HgGaSeTe [C2, No. 5], lattice fixed to that of InGaSeTe / HSE06@PBE / theoretical E_g 1.29 eV
HfMn₆Sn₆ [P6/mmm, No. 191], AFM stacking of FM (101̄1) layers / DFT (PBEsol) / net magnetic moment μ 0.00 Bohr magnetons per atom
TaNbO5 [Pm], +2% biaxial strain in the (001) plane / DFT (PBEsol) / volume per atom 14.1 Å3/atom
In₇P₅As₂ [Imm2, No. 44], 48% unlike-species pairs, Imm2 ordering / GFN1-xTB (tight binding) / volume per atom 27.0 Å3/atom
TiSn₂S₄Se₂ [P3̄m1, No. 164] / r²SCAN+rVV10 / theoretical E_g (direct) 0.478 eV
HfVO₄ [P4̄m2, No. 115] / DFT (r2SCAN) (remark: doubtful: it includes the strain energy of another functional's geometry) / formation energy per atom -2.99 eV/atom
WC-type niobium nitride [P6̄m2, No. 187] / PET-OMat-S (machine-learned potential) / volume per atom 11.1 Å3/atom [measured: volume 10.44 Å³/atom (diffraction)]
La₂VMoN₄ [P6̄m2, No. 187], (0001) biaxial strain, ε_∥ = +3%, ε_⊥ = 0 / DFT (PBEsol) / DOS within ~0.2 eV of E_F 0.421 states/eV per atom / elastic strain energy 26.94 meV/atom / mean biaxial stress (tension positive) 11.21 GPa
Sc₂GaN₃ [P3̄m1, No. 164] / MACE-MPA-0 (machine-learned potential) / elastic stiffness constant C44 99.36 GPa / Voigt-Reuss-Hill Poisson ratio ν_VRH 0.263 / isotropic aggregate V_P 8.325 km s⁻¹ / polycrystalline transverse sound velocity 4.724 km s⁻¹ / Debye temperature from elastic constants 706.1 K
cadmium iodide, 2D form / DFT (PBE) / electron effective mass m* 0.50 m_0
cubic lanthanum aluminate [Pm3̄m, No. 221], (001) biaxial strain, ε_∥ = +2%, ε_⊥ = 0 / PET-MAD-S 1.6 (machine-learned potential) / elastic strain energy 11.76 meV/atom / mean biaxial stress (tension positive) 8.295 GPa
SiO2 [C2], -3% uniaxial strain along [010] / DFT (PBEsol) / maximum first-shell bond length around oxygen 1.639 Å / mean ε_trans 0.911 %